1. trigonal AgRbBr2 in P-3m1, trigonal: PBE length of lattice vector a 4.430 angstrom, c 7.646 angstrom, calculated density 4.512 g/cm^3, average nearest-neighbor distance 3.095 angstrom
2. C15 Laves phase Pd2Ba in Fd-3m, cubic: PET-OMat-S (machine-learned potential) min. optical phonon freq. at Γ (imag. as negative) 81.51 cm^-1
3. Heusler FeCo2Si: PBE calculated density 7.554 g/cm^3, average nearest-neighbor distance 2.433 angstrom, length of lattice vector a 5.619 angstrom, mean distance d_avg of the 8 nearest atoms from the Co site 2.433 angstrom [experiment: a = 5.64 Å (Heusler)]
4. rhombohedral DyLiS2 in R-3m, rhombohedral: PBE cell volume per atom 20.4 Å^3/atom
5. SnGeSeTe, isolated sheet, +1.6% in-plane uniaxial strain perpendicular to the shortest lattice vector, other dimensions fixed: LDA energy difference ΔE with respect to the unstrained lattice 0.982 meV atom⁻¹, uniaxial stress (tension positive) 0.467 N/m
6. monoclinic ScY3O6 in Cm, monoclinic: PBE mean distance d_avg of the 7 nearest atoms from the Sc site 2.355 angstrom
7. hcp elemental potassium in P63/mmc, hexagonal: PBEsol cell volume per atom 71.0 Å^3/atom [experiment: K (Im-3m): volume = 75.62 Å³/atom (diffraction)]
8. cubic titanium disilicide (TiSi2) in Fm-3m, cubic: PET-MAD-S 1.6 (machine-learned potential) ΔE (vs. Fddd phase) 597.4 meV atom⁻¹
9. trigonal GaIn3Se2S2 in P3m1, trigonal, (0001) biaxial strain, ε = +1.5%: PBE+D3(BJ) directionally averaged hole effective mass (harmonic mean) 0.328 m_0, energy difference ΔE with respect to the unstrained lattice 2.813 meV atom⁻¹, mean biaxial stress (tension positive) 1.188 GPa
10. rock-salt lead monoselenide in Fm-3m, cubic, +2% (001) biaxial strain, out-of-plane dimension fixed: GFN1-xTB (tight binding) energy difference ΔE with respect to the unstrained lattice 17.76 meV atom⁻¹, mean biaxial stress (tension positive) 5.199 GPa
11. monoclinic ordered Hf0.25Ti0.75O2 in C2/m, monoclinic, applied [001]–[010] shear of +2.4%: r2SCAN average nearest-neighbor distance 1.962 angstrom, minimum first-shell distance around Hf 2.051 angstrom, maximum distance from Hf to its first-shell neighbors 2.066 angstrom
12. tetragonal ZrHfPb2O6 in P4/mmm, tetragonal, keeping the Pb2HfTiO6 lattice: PBEsol average nearest-neighbor distance 2.168 angstrom, mean distance d_avg of the 6 nearest atoms from the Zr site 2.014 angstrom
13. tetragonal GeZr4O10 in I4/mmm, tetragonal, under 12 GPa: PBEsol theoretical energy band gap 0.37 eV
14. vacancy-ordered double perovskite cesium chlorostannate: HSE03 theoretical energy band gap 3.72 eV [experiment: optical gap = 4.4 eV (cubic vacancy-ordered perovskite, powder, optical absorption)]
15. wurtzite zinc monoselenide, uniaxial strain ∥ [0001]: +1.6%, transverse dimensions constant: HSE06@PBE theoretical minimum direct band gap 2.032 eV [experiment: unstrained ZnSe (wurtzite, P63mc): band gap = 2.8 eV (0 K, direct)]
16. orthorhombic Os2ThB2 in Fddd, orthorhombic, +1.5% (010) biaxial strain, out-of-plane dimension fixed: r2SCAN (remark: without LO-TO splitting) maximum zone-center phonon frequency (no LO-TO splitting) 757 cm^-1